Calculated properties

Within PBE, TlI-type TlCl (No. 63) is found to have a D_calc of 5.91 g/cm3, a formation energy with respect to competing phases of 18 meV/atom and an energy of cohesion of 2.75 eV atom⁻¹. Experimentally, TlCl (CsCl type, Pm-3m) has a density of 7.018 g/cm³ (298 K, X-ray density). Experimentally, TlCl (Pm-3m) has a cohesive energy of 2.548 eV per atom (298 K). Within r2SCAN, rhombohedral Ru2Se3Br (No. 148) is found to have an average volume per atom of 18 Å³/atom. rhombohedral Ni3MnCl8 (No. 166) was studied in r2SCAN+U, where its theoretical E_gap equals 2.8 eV. Li6Mn5O12 (P-31m) (pH: 1) was studied in a Pourbaix diagram (r2SCAN+U, with tabulated energies of ions and oxides), where its energy above the Pourbaix hull at pH = 1 and E = 1.23 V equals 0.40 eV atom⁻¹, its atomic fraction lost to dissolution or gas evolution at pH 1 and 1.23 V (excluding O and H) equals 100 % and its volume ratio of oxygen-containing solid products to the parent phase at pH 1 and 1.23 V equals 0.0. monoclinic Cs2Zn3TeS3 (No. 9) was studied in HSE06, where its theoretical E_gap equals 3.6 eV. Within PBE, monoclinic LiB2H6 (No. 3) is found to have a formation energy of -0.2 eV atom⁻¹. Within r2SCAN, trigonal RbFeW2O8 (No. 164) is found to have a theoretical minimum vertical gap between the valence and conduction bands of 2.23 eV. monoclinic Rb3Sc3Sn2Se10 (No. 12) was studied in r2SCAN+rVV10, where its formation energy equals -1.4 eV atom⁻¹. chrysoberyl (BeAl2O4) was studied in PBE0, where its formation energy equals -3.1 eV atom⁻¹. In the lab, it shows a formation enthalpy of -549.4 kcal/mol (298 K). Within PBE0, monoclinic RbLiAl2Se4 (No. 9) is found to have a theoretical minimum vertical gap between the valence and conduction bands of 4.54 eV and a D_calc of 3.48 g/cm3. Within r2SCAN+rVV10, rhombohedral LiDyS2 (No. 166) (remark: 4f levels left out) is found to have a theoretical minimum vertical gap between the valence and conduction bands of 3.02 eV. orthorhombic Ni2PtO4 (No. 65) (transition: Néel) was studied in r2SCAN+U fit to orders, where its T_N^MF (total-energy mapping) equals 324 K, its Curie–Weiss temperature ΘCW from exchange parameters fitted to magnetic orderings equals -342 K, its width of the magnon spectrum from mapping the energies of magnetic orders onto a spin model equals 91 meV and its spin-wave velocity (total-energy mapping) equals 32.9 km s⁻¹.